Formula & Symmetry & System & experiment & Functional & Result \\
\hline
Ce$_{2}$IrPtSi$_{2}$ & Imm2 & superlattice period 1 + 1 & - & HSE06 hybrid DFT & density of states N(E) averaged over approximately E$_{F}$ ± 0.4 eV 0.758 states/eV per atom \\
InAl$_{2}$NAsP & Pc & superlattice period 2 + 2 & - & HSE06 hybrid DFT & calculated band gap E$_{g}$ 0.36 eV \\
Ta$_{3}$Te & Pm$\bar{3}$n & - & - & PET-MAD-S 1.6 (machine-learned potential) & E$_{f}$ 0.04 eV/atom \\
Sr$_{3}$MgSe$_{2}$S$_{2}$ & P4mm & superlattice period 2 + 2 & - & r2SCAN meta-GGA & calculated band gap E$_{g}$ 2.56 eV \\
Ti$_{2}$FeIr & Fm$\bar{3}$m & - & - & DFT (PBEsol) & E$_{f}$ -0.69 eV/atom \\
NbNiPt & Pmmn & superlattice period 2 + 2 & - & LDA (VWN) & density of states N(E) averaged over approximately E$_{F}$ ± 0.4 eV 0.698 states/eV per atom \\
NbCo$_{2}$ & Fd$\bar{3}$m & - & - & AM05 & density of states N(E) averaged over approximately E$_{F}$ ± 0.4 eV 1.503 states/eV per atom \\
HfFeIr$_{2}$Co$_{2}$Al$_{2}$ & P$\bar{4}$m2 & - & - & HSE06 hybrid DFT & calculated band gap E$_{g}$ 0.00 eV \\
Pd2Pt2SiGe & P3m1 & 1 + 1 superlattice & - & PET-OMat-S (machine-learned potential) & E$_{f}$ -0.57 eV/atom \\
Sc$_{2}$VPO$_{8}$ & I$\bar{4}$m2 & superlattice period 1 + 1 & - & OFR2 & harmonic average of the effective mass of holes over crystal directions 5.127 mₑ \\
YOs2 & Fd-3m & - & - & HSE06 hybrid DFT & density of states N(E) averaged over approximately E$_{F}$ ± 0.4 eV 0.724 states/eV per atom \\
3R-niobium disulfide & - & - & - & r²SCAN+rVV10 & density of states N(E) averaged over approximately E$_{F}$ ± 0.4 eV 0.693 states/eV per atom \\
MgAlB4 & P6/mmm & 2 + 2 superlattice & - & r2SCAN meta-GGA & density of states N(E) averaged over approximately E$_{F}$ ± 0.4 eV 0.098 states/eV per atom \\
indium(I) chloride (InCl) & Fm$\bar{3}$m & - & InCl (P213): volume = 29.56 Å³/atom (diffraction) & AFQMC & mean atomic volume 32.6 Å^3/atom \\
Au$_{2}$Zn$_{3}$Cu$_{3}$ & Pmmm & superlattice period 1 + 1 & - & r2SCAN meta-GGA & calculated band gap E$_{g}$ 0.00 eV \\
NaSrSb & F$\bar{4}$3m & - & - & M05 & calculated band gap E$_{g}$ 3.38 eV \\